Calculated properties

HSE06 predicts that magnesium germanium arsenide (Pna2_1, #33) has a crystallographic density Dx of 4.131 g/cc, an average nearest-neighbour interatomic distance of 2.470 Å, a lattice constant a of 7.028 Å, a unit cell dimension b of 8.384 Å, a lattice constant c of 6.735 Å and an average nearest-neighbor distance around Mg (CN = 4) of 2.623 Å. PBEsol gives Y2Rh2Cu (Immm, #71) a crystallographic density Dx of 7.910 g/cc, an average nearest-neighbour interatomic distance of 2.651 Å, a lattice constant a of 4.112 Å, a unit cell dimension b of 5.696 Å, a lattice constant c of 8.015 Å and a ⟨d⟩ from the Rh site to its 10 NNs of 2.822 Å. LDA predicts that SrZrSO6 (P312, #149) has a calculated min. direct gap of 2.311 eV. PBEsol gives TiPt4Al3 (I4/mmm, #139) (on the lattice of TiRu4Al3) (remark: without LO-TO splitting) a highest-frequency Γ mode without LO–TO splitting of 385 cm⁻¹. revTPSS predicts that mercury gallium selenide (P-42m, #111) has an E_f of -0.5 eV per atom. PBEsol gives LaBr2Cl (Cmcm, #63) a bulk elastic modulus of 14 GPa. MACE-MPA-0 (machine-learned potential) predicts that BeCd2Zn5Se8 (R3m) has an E_f of -0.7 eV per atom. LDA predicts that WRu5Al4 (P4/mmm, #123) has an average DOS within approximately ±0.2 eV of the Fermi level of 0.744 states/eV per atom. GAM predicts that ScInAl2N4 (R3m, #160) (+1.5% biaxial strain in the (0001) plane, other dimensions held) has an elastic strain energy of 6.344 meV/atom and a direction-averaged in-plane stress σip (positive for tension) of 6.929 GPa. PBEsol gives ZrGeO4 (Cmmm) (at 2 GPa) a V/N of 11 A^3/atom. When ZrGeO4 (I41/a) at ambient pressure is measured, the volume is 10.41 Å³/atom (diffraction). HSE06 gives NdOs2Al2B (P4/mmm, #123) a net magnetization of 0.6 μB per atom. HSE06 predicts that Ti5Al2 (C2/m, #12) (at 6 GPa) (remark: without LO-TO splitting) has a highest-frequency Γ mode without LO–TO splitting of 350 cm⁻¹. PBEsol gives Ag2CO3 (P21/m) (-0.75% biaxial strain in the (010) plane) a lowest zone-center optical phonon frequency (negative if imaginary) of 18.24 cm⁻¹. MACE-MPA-0 (machine-learned potential) predicts that BiSbGeO5 (Cm) has a G_VRH of 32.71 GPa, an E_VRH of 79.24 GPa, a highest phonon frequency at q = 0 for the cell used in the calculation of 775.3 cm⁻¹, a ΔH_mix relative to Bi2GeO5 (Cmc21) and Sb2GeO5 (Cmc21) of -0.083 meV/atom, a polycrystalline Poisson's ratio ν (Hill average) of 0.211 and a polycrystalline longitudinal sound velocity of 3.692 km s⁻¹. r2SCAN predicts that BeZn4Se3Te2 (Imm2, #44) (-0.5% uniaxial strain along [010]) (remark: without LO-TO splitting) has a highest-frequency Γ mode without LO–TO splitting of 483 cm⁻¹. HSE06 gives Y2CuPd (Fm-3m, #225) an average DOS within approximately ±0.2 eV of the Fermi level of 0.590 states/eV per atom and an average vF of 6.231 10⁵ m/s. LDA gives Cu2ZnSiSe2Te2 (Fmm2) (+2% uniaxial strain along [001]) (remark: doubtful: differences from other cells or methods may come from unequal k-meshes, smearings or other settings) a lowest zone-center optical phonon frequency (negative if imaginary) of 57.28 cm⁻¹. PET-OMat-S (machine-learned potential) gives Li3CuCl4 (I-42m, #121) a lowest zone-center optical phonon frequency (negative if imaginary) of 66.92 cm⁻¹. PET-OMat-S+D3(BJ) (machine-learned potential) gives K2Li2TiTe4 (C222) a G_VRH of 9.06 GPa, an E_VRH of 23.17 GPa, a polycrystalline Poisson's ratio ν (Hill average) of 0.279, a polycrystalline longitudinal sound velocity of 2.747 km s⁻¹, a S-wave velocity of the polycrystalline material of 1.521 km s⁻¹ and an elastic Debye temperature θD of 161.2 K. r2SCAN+D4 gives Rb5H4Cl (Immm) (remark: doubtful) a direction-averaged hole mass mh (harmonic mean) of 1.720 m0. HSE06 gives Cs2SrF4 (I4/mmm) a lowest zone-center optical phonon frequency (negative if imaginary) of 28.17 cm⁻¹. RPA@r2SCAN predicts that BaMg3O4 (Pm-3m) has an E_f of -2.3 eV per atom. r2SCAN gives MgCdZnO3 (P-3m1, #164) a lattice constant a of 3.096 Å, a lattice constant c of 15.40 Å, a crystallographic density Dx of 6.497 g/cc, an average nearest-neighbour interatomic distance of 2.166 Å, a smallest first-neighbour distance of magnesium of 2.126 Å and a largest Mg–ligand distance in the first coordination shell of 2.136 Å. PBEsol predicts that SnCN2 (P63/mmc) has an average DOS within approximately ±0.2 eV of the Fermi level of 0.058 states/eV per atom. EAM (force field) predicts that Ta2Pd (P4/nmm, #129) (+1.5% shear strain between [001] and [100]) has a lowest zone-center optical phonon frequency (negative if imaginary) of 71.78 cm⁻¹. r2SCAN gives Pt4Sn3SiS4 (P1, #1) (remark: doubtful) a low-frequency dielectric constant of 22. SCAN+rVV10 predicts that BiSb3S6 (Cm) has a calculated min. direct gap of 0.816 eV. PBEsol gives La2Ni3P4 (P-4m2, #115) a calculated band gap of 0.0 eV. r2SCAN+rVV10 predicts that HfZrNiS4 (Cm) has an E_f of -1.6 eV per atom. HSE06 gives Zr5NbC2N4 (Amm2, #38) an average DOS within approximately ±0.4 eV of the Fermi level of 0.423 states/eV per atom. PBEsol predicts that ZrSnO4 (P2_1/c, #14) has a V/N of 12 A^3/atom. HISS gives SrZnSeO5 (C2/c) a V/N of 12 A^3/atom.